Simulation summary

compound  space group  case  method  result  lab value
Mg14ZnAl  Amm2  -  WC  calculated band gap 0.00 eV  -
Rb3NaMg4F12  Im-3m  +2.25% biaxial strain in the (111) plane  PBE  energy relative to the unstrained cell 5.414 meV/atom; mean in-plane stress, positive in tension 2.888 GPa  -
SiGe  R-3m, #166  -0.5% biaxial strain in the (11-20) plane  GFN1-xTB (tight binding)  lowest optical phonon at the zone centre (negative if imaginary) 63.60 cm⁻¹  -
Pt5Pd3Si8  Pm, #6  -2% uniaxial strain along [001]  PBEsol  lattice constant a 5.580 Å; lattice constant b 3.602 Å; lattice constant c 11.69 Å; density 10.74 g/cm³; mean distance to the nearest neighbour 2.423 Å; shortest distance from Pt to its first shell of neighbours 2.416 Å  -
HfNb3O8  Immm  -2.4% biaxial strain in the (001) plane  PBEsol  density of states within about 0.4 eV of the Fermi level 0.464 states/eV per atom; energy relative to the unstrained cell 25.23 meV/atom; mean in-plane stress, positive in tension -14.99 GPa  -
YFe2B2  I4/mmm, #139  -3% biaxial strain in the (100) plane  PBE  magnetic moment 0.26 μB per atom  -
CaLaCo2O6  Fm-3m  -  PBE  density of states within about 0.2 eV of the Fermi level 0.861 states/eV per atom; spin polarisation near the Fermi level -82.37 %; largest spin moment on one atom 1.588 μB  -
MgIn2O4  Fd-3m, #227  on the lattice of CdIn2O4  LDA  calculated smallest direct gap 1.561 eV  -
Zr3SiO8  P2/m, #10  on the lattice of Sn3SiO8  PBE0@PBE  calculated band gap 5.51 eV  -
alpha-Sn  -  -0.5% biaxial strain in the (001) plane  MACE-MPA-0 (machine-learned potential)  volume 35.7 Å³ per atom  unstrained Sn (Fd-3m): volume = 34.19 Å³/atom (diffraction)
Li2GeO3  Cmc21, #36  -  PBE+D3  calculated smallest direct gap 3.858 eV  optical gap = 6.0 eV
HfSi5C6  Pm, #6  -  MACE-MPA-0 (machine-learned potential)  volume 11.4 Å³ per atom  -
Al3PAs2  P3m1, #156  +0.5% biaxial strain in the (0001) plane  PBE+D3(BJ)  volume 22.2 Å³ per atom  -
cubic BaSnO3  Pm-3m  -0.5% uniaxial strain along [111]  CHGNet 0.3.0 (machine-learned potential)  energy relative to the unstrained cell 0.147 meV/atom; uniaxial stress, positive in tension -0.639 GPa  -
PbPtF6  R-3m, #166  -  SevenNet-0 (machine-learned potential)  volume 14.3 Å³ per atom  -
In3AgSn  Cm  -  PBE  formation energy 0.04 eV per atom  -